Computed values

Task: estimate the DFT-HSE06 result for zincblende magnesium selenide (F-43m) (+2.25% biaxial strain in the (111) plane).
Answer: frequency of the lowest Γ-point optical mode (negative values denote imaginary frequencies) 258.5 cm^-1

When K4CdAs2 (R-3m) is measured, the volume is 38.42 Å³/atom (diffraction).
Q: What does PET-OMat-S (machine-learned potential) give for K4CdAs2 (R-3m)?
A: The average volume per atom is 40 Å3/atom.

Task: estimate the DFT-r2SCAN result for InBiOTe (Cmme) (at 1.5 GPa).
Answer: DOS near E<sub>F</sub> (about ±0.2 eV) 0.408 states/eV per atom

Q: What does DFT-r2SCAN give for LiVO<sub>2</sub> (P6<sub>3</sub>/mmc) (on the lattice of LiNbO2)?
A: The average nearest-neighbor distance is 2.095 Å and the mean V-site bond distance (CN = 6) is 2.067 Å.

Task: estimate the r2SCAN+SOC result for Mg<sub>2</sub>AuSn (P4/mmm) (remark: doubtful).
Answer: DOS near E<sub>F</sub> (about ±0.2 eV) 0.286 states/eV per atom

Q: What does SevenNet-l3i5 (machine-learned potential) give for Ba<sub>4</sub>SbTe<sub>2</sub>I (I4/mmm)?
A: The ΔE<sub>f</sub> is -1.6 eV per atom.

Task: estimate the DFT-r2SCAN result for D03 Fe3Ga (Fm-3m) (+4.5% shear strain between [001] and [110]) (remark: without LO-TO splitting).
Answer: maximum zone-center phonon frequency (no LO-TO splitting) 312 cm^-1

Q: What does DFT (LDA) give for Ag<sub>3</sub>Sn (Pmm2) (remark: doubtful: the k-mesh, or the interpolation on it, may be too coarse)?
A: The DOS near E<sub>F</sub> (about ±0.2 eV) is 0.290 states/eV per atom.

Task: estimate the DFT-PBEsol result for PdCuSc<sub>2</sub> (Fm-3m) (on the lattice of PdCuAl2).
Answer: DOS near E<sub>F</sub> (about ±0.2 eV) 0.673 states/eV per atom and mean magnitude of the group velocity on the Fermi surface 4.986 10⁵ m/s

Task: estimate the DFT-r2SCAN result for HgBe<sub>4</sub>Se<sub>4</sub>Te (Imm2).
Answer: frequency of the lowest Γ-point optical mode (negative values denote imaginary frequencies) 26.05 cm^-1

Q: What does PET-OMAD-S (machine-learned potential) give for palladium diantimonide (PdSb<sub>2</sub>) (Pnnm) (+2.4% uniaxial strain along [010])?
A: The frequency of the lowest Γ-point optical mode (negative values denote imaginary frequencies) is 66.45 cm^-1.

Task: estimate the DFT-r2SCAN result for copper dialuminide (CuAl<sub>2</sub>) (Cmcm).
Answer: DOS near E<sub>F</sub> (about ±0.2 eV) 0.332 states/eV per atom, directionally averaged bare plasma frequency 9.721 eV and bulk resistivity × MFP, directional mean 6.495 10⁻¹⁶ Ω m²